HgGaSSe (R3m) by HSE06+D3(BJ) → atomic volume 23.0 Å^3/atom
β-Sn (#141) by HSE12s → lowest Γ-point phonon frequency excluding acoustic modes (imaginary reported as negative) 47.56 cm^-1
Lu4C3 (#220), at the lattice parameters of Sc4C3 by SCAN (remark: doubtful: the gap is so narrow that the bands may be crossed or inverted) → theoretical minimum direct band gap 0.072 eV
PbZrO3 (#46) by hybrid DFT (HSE06) → atomic volume 15.4 Å^3/atom; vs lab value: PbZrO3 (Pbam): volume 14.25 Å³/atom (300 K, diffraction)
GaAlBAs3 (P3m1), at 10 GPa by DFT (PBEsol) (remark: without LO-TO splitting) → ω_max(Γ) 674 cm^-1
Al3GaGeAs2Se (#8) by MACE-MPA-0+D3(BJ) (machine-learned potential) → polycrystalline shear modulus in the Voigt-Reuss-Hill approximation 29.91 GPa, Hill Young's modulus E_H 79.20 GPa, largest normal-mode wavenumber at the simulation cell's Brillouin-zone center 355.3 cm^-1, mixing energy relative to Ga4GeAs2Se and Al4GeAs2Se in the I-42m structure -2.832 meV atom⁻¹, isotropic Poisson ratio (VRH) 0.324, aggregate compressional wave velocity V_P 5.315 km/s
AuCu2PSe4 (#121) by DFT (r2SCAN) → atomic volume 21.6 Å^3/atom
Ca3SiO (#74), -2% (001) biaxial strain by PET-MAD-S 1.6 (machine-learned potential) → atomic volume 20.1 Å^3/atom; vs lab value: unstrained Ca3SiO (Pnma): volume 20.98 Å³/atom (diffraction)
TaAl2W3 (#123) by TPSS → DOS near E_F (about ±0.2 eV) 0.695 states/eV per atom
Lu2O2Se (#164) by DFT (r2SCAN) → lattice parameter a 3.742 Å, c-axis lattice parameter 6.681 Å, D_calc 9.449 g/cm³, mean nearest-neighbour distance 2.366 Å, average distance between Lu and its 4 nearest neighbours 2.231 Å; vs lab value: a = 3.741 Å (single crystal, 100 K, single-crystal X-ray diffraction)
RhNiCu2 (#25) by DFT (r2SCAN) → net magnetization 0.37 μB per atom
NaVI3 (#194) by hybrid DFT (HSE06) (remark: not the ground state) → highest spin magnetic moment among all atomic sites 2.805 μB